tetragonal Mg2Ir2P (magnesium iridium phosphide) (No. 127) by HSE06 -> computed band gap 0.00 eV
TiMo2 (Cmmm) by HISS -> computed band gap 0.00 eV
orthorhombic Ca2IrCuN2 (calcium iridium copper nitride) (No. 47) by HSE06 -> computed band gap 0.00 eV
rhombohedral CsNa2RhCl6 (cesium sodium rhodium chloride) (No. 148) by MN12-SX -> computed band gap 4.33 eV
tetragonal LaNiRuGe2 (lanthanum nickel ruthenium germanide) (No. 119) by HSE12s -> computed band gap 0.00 eV
hexagonal BaHOI (No. 186), at 1.5 GPa by evGW0@PBEsol -> computed band gap 6.19 eV
monoclinic ordered Ga0.5Al0.5As0.75Sb0.25 (No. 5), -3% isotropic strain within the (001) plane by HISS -> computed band gap 1.69 eV
orthorhombic CaScPO (No. 51) by HSE06 -> computed band gap 0.71 eV
monoclinic ordered CuIn0.5Ga0.5O2 (No. 12) by DD-r2SCANH -> computed band gap 2.23 eV
orthorhombic K2NiSe2 (potassium nickel selenide) (No. 71) by RS-DDH -> computed band gap 2.25 eV
rhombohedral Li4ZnAs2 (lithium zinc arsenide) (No. 166) by PBE0 -> computed band gap 2.01 eV
tetragonal La2GaSi2 (lanthanum gallium silicide) (No. 127) by r2SCAN+SOC -> computed band gap 0.00 eV
rhombohedral VTa2N3 (vanadium tantalum nitride) (No. 155), using the VW2N3 cell parameters by LAK -> computed band gap 0.00 eV
r-BN (R3m), at 3 GPa by HSE06 -> computed band gap 5.23 eV; vs experimental value: BN (3-layer polytype, R3m) at ambient pressure: optical gap = 5.95 eV (8 K, micro-photoluminescence)
monoclinic K2Li2PtO4 (potassium lithium platinum oxide) (No. 12), under uniaxial strain of +1% in the [001] direction, other dimensions fixed by DSH -> computed band gap 4.81 eV
rhombohedral K3Ag3Bi2 intermetallic (No. 166) by r2SCAN+D3(BJ) -> computed band gap 1.24 eV
Sr4ZrPb3O12 (P-1), +1.6% biaxial strain in the (010) plane by r²SCAN -> computed band gap 1.55 eV
MgCd3Se4 (P-43m) by PBEsol -> computed band gap 0.98 eV
tetragonal AgZn2InSe4 (silver zinc indium selenide) (No. 121), using the AgZn2InS4 cell parameters by r2SCAN+rVV10 -> computed band gap 1.35 eV
kesterite Cu2ZnGeS4 by HISS -> computed band gap 2.73 eV; vs experimental value: band gap = 2.11 eV (10 K, optical transmission)
hexagonal Ag2LaZn3 intermetallic (No. 191) by HSE06 -> computed band gap 0.00 eV
HgZn3S4 (R3m) by HSE06 -> computed band gap 1.88 eV
zinc-blende GaAs (F-43m), +1.2% uniaxial strain along [111] by SG4 -> computed band gap 0.41 eV; vs experimental value: unstrained GaAs (zincblende, F-43m): band gap = 1.42 eV (298 K)
tetragonal Sr2Cu2NiO2Se2 (No. 139) by PBEsol -> computed band gap 0.00 eV